In experiments on SrS (Fm-3m), the band gap is 4.32 eV (an indirect gap, at an unstated temperature). We ran HSE06@PBE on rock-salt strontium sulfide in No. 225 and found that its theoretical VBM–CBM gap is 3.48 eV.

When AlBaSiH in No. 156 (-0.8% strain applied along the [0001] axis) is calculated with vdW-DF, the theoretical VBM–CBM gap is 0.77 eV.

Experiment gives unstrained ZnS (zincblende, F-43m) a band gap of 3.68 eV (300 K). We ran DFT-PBEsol on zinc-blende ZnS in No. 216 (-1.5% strain applied along the [001] axis) and found that its theoretical VBM–CBM gap is 2.05 eV.

When magnesium sulfide in No. 225 (in the MgSe lattice) is calculated with PBE+D3, the theoretical VBM–CBM gap is 2.43 eV.

We ran DFT (LDA) on AlCuAg in No. 156 and found that its theoretical VBM–CBM gap is 0.00 eV.

We ran DFT (r2SCAN) on B₂AsN in No. 115 and found that its theoretical VBM–CBM gap is 0.15 eV.

In the lab, unstrained Mg2Si (Fm-3m) shows a band gap of 0.77 eV (extrapolated to 0 K). When β-magnesium silicide (uniaxial strain ∥ [111]: +1.6%, transverse dimensions constant) is calculated with B3LYP, the theoretical VBM–CBM gap is 1.14 eV.

We ran DFT (LDA) on antifluorite lithium selenide and found that its theoretical VBM–CBM gap is 2.79 eV.

When FeSe2 (Pnnm) is measured, the band gap is 0.9 eV. When orthorhombic iron diselenide is calculated with PBE0, the theoretical VBM–CBM gap is 2.21 eV.

We ran HSE06@PBE on potassium telluride in No. 225 and found that its theoretical VBM–CBM gap is 2.93 eV.

As measured, PbS (Fm-3m) has a band gap of 0.42 eV (NaCl type). When B1 lead sulfide is calculated with DFT (LDA) (remark: doubtful: the gap is so narrow that the bands may be crossed or inverted), the theoretical VBM–CBM gap is 0.05 eV.

When LiI (Fm-3m) is measured, the band gap is 6.1 eV (rock salt, mostly low-temperature values). When LiI in Fm-3m is calculated with DFT (r2SCAN), the theoretical VBM–CBM gap is 4.99 eV.

When Rb2SnCl6 (Fm-3m) is measured, the optical gap is 4.42 eV (powder, diffuse reflectance). We ran hybrid DFT (HSE06) on vacancy-ordered double perovskite rubidium hexachlorostannate and found that its theoretical VBM–CBM gap is 3.91 eV.

When AlRhRuTa in No. 99 is calculated with DFT (r2SCAN), the theoretical VBM–CBM gap is 0.00 eV.

We ran LAK on HfSiC2 in P3m1 and found that its theoretical VBM–CBM gap is 1.77 eV.

When LuY₂Na₃S₆ in No. 12 is calculated with HSE06@PBE, the theoretical VBM–CBM gap is 3.32 eV.